Calculated properties

Crystal & Symmetry & Case & Functional & Theoretical VBM–CBM gap [eV] & experiment \\
\hline
ScInSe3 & I-4m2 & - & GGA-PBE & 0.00 & - \\
CsCl-type KCl & - & constrained to the TlCl lattice & PW91+SOC & 4.82 & unstrained KCl (rocksalt, Fm-3m): band gap = 8.4 eV \\
SnCdHgSe3 & P3m1 & - & LDA & 0.27 & - \\
ordered Ge0.25Si0.75C & Pmm2 & under 4 GPa & r²SCAN+rVV10 & 0.00 & - \\
WSSe & P-6m2 & - & HSE06@PBE & 1.32 & WSSe (P3m1): optical gap = 1.84 eV (film, 1 layer, photoluminescence band centre) \\
BaPb2Zr3O9 & Amm2 & +3% uniaxial strain along [100] & HSE06@PBE & 4.37 & - \\
GaHO2 & - & sheet & HSEsol & 4.18 & - \\
CuAlAs2P2 & C2 & -0.5% (001) biaxial strain & rev-vdW-DF2 & 0.92 & - \\
HfPtSi & F-43m & under uniaxial strain of +1% in the [001] direction & rev-vdW-DF2 & 1.24 & - \\
InGaAl3As5 & R3m & +0.75% (0001) biaxial strain & HSEsol & 0.99 & - \\
Cd4SSe2Te & P3m1 & -2% (0001) biaxial strain & TASK & 1.21 & - \\
Ba2ZrTiO6 & P4/mmm & under uniaxial strain of +1% in the [110] direction & SCAN & 2.29 & unstrained Ba2ZrTiO6 (alloy, Pm-3m): band gap = 3.3 eV (diffuse reflectance) \\